Simulation summary

Task: estimate the PET-OMAD-S (machine-learned potential) result for Hf2TaC3 [C2/m].
Answer: atomic volume 11.7 A^3/atom

Task: estimate the HSE06+D3(BJ) result for neutral interstitial Li (Li$_\text{i}$) in Lu$_2$NbO$_8$V [I-4] (cell size N$_{atoms}$ = 24).
Answer: computed width of the largest electronic gap close to E$_F$ 2.421 eV, computed electronic gap between occupied and empty levels 0.828 eV, total spin moment per cell 1 μB and largest on-site spin moment 0.722 μB

Task: estimate the PBEsol result for a Si atom occupying an As lattice site (Si$_\text{As}$) (next to 3 Hf and 6 Ru) in As$_2$Hf$_3$PRu$_3$ [P3] (substituted fraction x = 1/6).
Answer: substitutional energy -0.91 eV

Q: What does r2SCAN+rVV10 give for Ge2Sc2Se5 [P-3m1]?
A: The computed band gap E$_g$ is 0.93 eV.

Q: What does PBE give for yttrium niobate (100) [P2$_1$] (5.2 Å thin film)?
A: The surface energy σ is 0.79 J m-2.

Task: estimate the rev-vdW-DF2 result for C$_5$Hf$_4$Nb (110) [I4/mmm] (4.6 Å thin film).
Answer: work function Φ 3.48 eV

Task: estimate the r2SCAN result for neutral antisite Ta on the Nb sublattice (Ta$_\text{Nb}$) in ordered LiTa$_{0.5}$Nb$_{0.5}$O$_3$ [R3] (cell size N$_{atoms}$ = 40).
Answer: computed width of the largest electronic gap close to E$_F$ 3.980 eV and computed electronic gap between occupied and empty levels 3.980 eV

Q: What does PBE give for ferroelectric lithium niobate (11-20) (7.8 Å thin film)?
A: The computed direct gap E$_g$,dir is 3.069 eV.
Experimentally, bulk LiNbO3 (R3c) has a smallest direct gap of 4.12 eV (optical absorption).

Task: estimate the PBE+D3(BJ) result for a neutral Li vacancy (2-fold site) in Li3As [P6/mmm] (32-atom cell, As-rich) (remark: doubtful: it includes the strain energy of another functional's geometry).
Answer: E$_{form}$ 1.47 eV

Q: What does PBEsol give for C$_2$SiZr (10-10) [P6$_3$mc] (14.3 Å thin film)?
A: The E$_{vac}$ − E$_{CBM}$ is 3.00 eV.

Q: What does PBE+D3(BJ) give for an As atom occupying a S lattice site (As$_\text{S}$) in SSeW [P-3m1] (substituted fraction x = 1/8)?
A: The computed width of the largest electronic gap close to E$_F$ is 0.398 eV and the computed electronic gap between occupied and empty levels is 0.000 eV.
When SSeW (P3m1) is measured, the optical gap is 1.89 eV (film, 1 layer, 4 K, reflectance contrast and photoluminescence).

Task: estimate the PBEsol result for a Ni atom occupying a Co lattice site (Ni$_\text{Co}$) in Al$_2$Co$_3$Ir$_3$ [P-6m2] (with 11.1% nickel).
Answer: density of states within about 0.4 eV of the Fermi energy 1.202 states/eV per atom, spin polarization near the Fermi level -34.74 % and largest on-site spin moment 1.328 μB

Q: What does LDA give for Ta substituting for W in W2B [I4/mcm] (1 in 16)?
A: The density of states within about 0.4 eV of the Fermi energy is 0.530 states/eV per atom.

Task: estimate the LDA result for a neutral S vacancy (V$_\text{S}$) (next to 2 Ge and 1 Sn) in ordered Sn$_{0.25}$Si$_{0.25}$Ge$_{0.5}$SSe [Pm] (24-atom supercell, elemental reference states) (remark: doubtful: it includes the strain energy of another functional's geometry).
Answer: E$_{form}$ 1.37 eV

Task: estimate the PBEsol result for a Hf atom occupying a Zr lattice site (Hf$_\text{Zr}$) in ordered Zr$_{0.5}$Ti$_{0.5}$N [R-3m] (substituted fraction x = 1/7).
Answer: a 3.107 Å, cell length c 15.13 Å, ⟨d⟩ from the doped site to its 6 NNs 2.213 Å and lattice volume change on a per-atom basis -0.240 %

Task: estimate the PBE result for the (100) surface of HfZrAu4 [C2/m] (17.4 Å film).
Answer: computed band gap E$_g$ 0.00 eV